First-principles data

## monoclinic Ti₃ON [C2/m], (11-1) slab
r2SCAN results
work function: 3.45 eV

## monoclinic LiCsCl₂ [C2/c]
r2SCAN results
volume: 30.0 Å³/atom

## orthorhombic NbSi [Cmcm]
r2SCAN results
volume: 15.3 Å³/atom

## cubic Tc₂WZr [Fm-3m], (211) slab
r2SCAN results
work function: 3.76 eV

## cubic AlBa₃O [Pm-3m]
r2SCAN results
net magnetic moment: 0.15 μB/atom

## orthorhombic La₂Te₂S [Pnma]
HSE06 results
formation energy: -2.05 eV/atom

## Bi2CoFeO6 [Cm], (110) surface
r2SCAN results
remark: may be polar
surface energy: 0.82 J/m2

## cubic rubidium hexaiodostannate
r2SCAN+rVV10 results
volume: 42.3 Å³/atom
measured: volume 43.36 Å³/atom (diffraction)